Simulation summary

According to HSE06, a (001) film of LaPdIn2 (approximately 11 Å thick, with Sn on the outermost In sites) has a near-Fermi-level density of states (DOS, window half-width ≈ 0.2 eV) of 0.464 states/eV per atom. According to LAK, UWC2 (Pnma) has a near-Fermi-level density of states (DOS, window half-width ≈ 0.4 eV) of 0.930 states/eV per atom. According to PBEsol, Ce2O2S (P-3m1) (remark: doubtful) has a near-Fermi-level density of states (DOS, window half-width ≈ 0.2 eV) of 2.107 states/eV per atom. According to vdW-DF-cx, the (110) face of Rh7In3 (C2/m) (slab thickness = 7.7 Å) has a work function φ of 4.53 eV. At the PBEsol level, a (10-10) film of Sr2CaAg6 (~7 Å thick ({11-20} of the parent hexagonal lattice), outermost Ag replaced by Cu) shows a mean distance to the closest neighbouring atom of 2.676 angstrom, a vertical height h between the lowest and highest atoms of 4.273 angstrom and a distance from a substituent to the closest unsubstituted atom of the slab of 2.527 angstrom. At the r2SCAN+rVV10 level, Sn substituting for Bi in a sheet of SiBiTe3 (1 in 6) (remark: doubtful) shows a work function φ of 5.01 eV. At the r²SCAN level, Rh at a substitutional site (Rh_Si) (site 3 of 3) in open-framework silicon (Si24) (1 of 36 replaced) shows a cell parameter a of 3.806 angstrom, a b of 10.70 angstrom, a unit-cell parameter c of 12.72 angstrom, a mean dopant-site bond length (CN = 4) of 2.321 angstrom and an atomic volume change ΔΩ/Ω0 of -0.511 %. According to r²SCAN, a neutral N vacancy (V_N) (next to 3 Al and 2 Sc) in ScAl2N3 (P-6m2) (48-atom host supercell, chemical potentials taken from the elemental phases) has a ΔEf of 5.07 eV. At the TM level, the (010) surface of RbKPt2O4 (Amm2) (4.7 Å film) (remark: doubtful: it includes the strain energy of another functional's geometry) shows an E_surf of 0.20 J/m². According to LDA, the (101) surface of LaRhSb2 (P4/nmm) (12.0 Å film) has a near-Fermi-level density of states (DOS, window half-width ≈ 0.2 eV) of 0.619 states/eV per atom. According to r²SCAN, Th3P4-type hafnium(IV) nitride has a cell parameter a of 6.707 angstrom. In the lab, it shows a = 6.702 Å (powder). According to r²SCAN, CePtIn (P-62m) (remark: doubtful: it includes the strain energy of another functional's geometry) has a formation enthalpy of -1.02 eV/atom. At the HISS level, an Al atom occupying a Pt lattice site (Al_Pt) (next to 6 S) in a sheet of Pt3SeS5 (1 of 9 replaced) (remark: doubtful) shows a CBM depth below vacuum of 6.16 eV. At the r²SCAN level, Hf3Au2CuAl3 (P-62m) shows an average volume per atom of 17.5 Å3/atom. At the PBEsol level, a neutral Sb-on-Zn antisite (Sb_Zn) (site 1 of 2) in Zn3GeSb4 (I-42m) (32-atom host supercell, chemical potentials taken from the elemental phases) shows a ΔEf of -0.19 eV. At the HISS level, the (110) face of CaAgGe2 (Pnma) (slab thickness = 9.2 Å) (remark: doubtful) shows a near-Fermi-level density of states (DOS, window half-width ≈ 0.2 eV) of 0.242 states/eV per atom. According to r2SCAN+rVV10, the (100) face of calcium orthostannate (Ca2SnO4) (Pbam) (slab thickness = 14.3 Å) has an E_surf of 1.95 J/m². At the r²SCAN level, TaAlN2 (P3m1) shows an elastic constant C13 of 205.8 GPa, an elastic constant C33 of 415.0 GPa, an elastic constant C44 of 56.02 GPa, an isotropic Poisson ratio (VRH) of 0.338, an aggregate compressional wave velocity VP of 6.146 km/s and a polycrystalline shear wave velocity of 3.041 km/s. According to PBEsol, a Cd atom occupying a Ga lattice site (Cd_Ga) in Y2Ir3GaSi4 (P-4m2) (1 of 4 replaced) has a near-Fermi-level density of states (DOS, window half-width ≈ 0.4 eV) of 0.469 states/eV per atom. According to r2SCAN+SOC, MgY3Rh8 (Cm) has a near-Fermi-level density of states (DOS, window half-width ≈ 0.4 eV) of 0.748 states/eV per atom. According to rVV10, ordered WTe2.5Se0.5 (P1) has a near-Fermi-level density of states (DOS, window half-width ≈ 0.4 eV) of 0.467 states/eV per atom and a formation energy referenced to the Cmcm phases of WTe3 and WSe3 of 15.03 meV per atom. At the PBEsol level, Pd substituting for Ag in SrAgZn2In (C2) (1 in 5) shows a near-Fermi-level density of states (DOS, window half-width ≈ 0.4 eV) of 0.506 states/eV per atom. At the HSE06 level, Ba2LaFeO6 (Fm-3m) (remark: not the ground state) shows a calculated maximum gap around the Fermi energy of 2.153 eV, a calculated HOMO-LUMO energy gap ΔEHL of 2.153 eV and a highest spin moment of any atom of 2.846 μB. According to HSE06, Cd6Zn2SSe7 (P3m1) has a calculated maximum gap around the Fermi energy of 1.603 eV and a calculated HOMO-LUMO energy gap ΔEHL of 1.603 eV. According to r²SCAN, Pd at a substitutional site (Pd_W) in tungsten (W) (Im-3m) (1 of 32 replaced) has a cell parameter a of 3.167 angstrom, a mean dopant-site bond length (CN = 8) of 2.772 angstrom and an atomic volume change ΔΩ/Ω0 of -0.104 %. According to rev-vdW-DF2, AgPd3Zn2Si4 (C2) (remark: doubtful: it includes the strain energy of another functional's geometry) has a formation energy referenced to the C2/m phases of Pd2ZnSi2 and Ag2ZnSi2 of -6.715 meV per atom. According to PBEsol, a Ti atom occupying a Ca lattice site (Ti_Ca) in Ca2CoC (I-42d) (1 of 12 replaced) has a substitution energy E_sub of 0.45 eV. At the PBEsol+DMFT level, the (110) surface of TaCo2Al (Fm-3m) (4.2 Å film) shows a highest long-lived on-site d-electron moment in the paramagnetic (PM) phase of 0.212 μB, a highest instantaneous on-site magnetic moment of the d electrons of 1.440 μB and a QP mass enhancement of 1.260. At the SevenNet-l3i5 (machine-learned potential) level, a neutral Ba vacancy (V_Ba) in Ba6ZrS8 (Fm-3m) (30-atom host supercell, chemical potentials taken from the elemental phases) shows a ΔEf of 5.02 eV. At the r2SCAN+rVV10 level, a neutral Ga vacancy (site 1 of 3) in Sc2In3Ga3N8 (Cm) (32-atom cell, from the pure elements) (remark: doubtful: it includes the strain energy of another functional's geometry) shows a ΔEf of 6.86 eV. At the r2SCAN+rVV10 level, a neutral V-on-Cr antisite in VCr4Al (F-43m) (24-atom cell) shows a near-Fermi-level density of states (DOS, window half-width ≈ 0.4 eV) of 0.581 states/eV per atom. According to optPBE-vdW, the (100) face of ordered Mg0.4Zn0.6S0.8Se0.2 (I-4m2) (slab thickness = 3.9 Å) has an ionisation energy of 6.30 eV.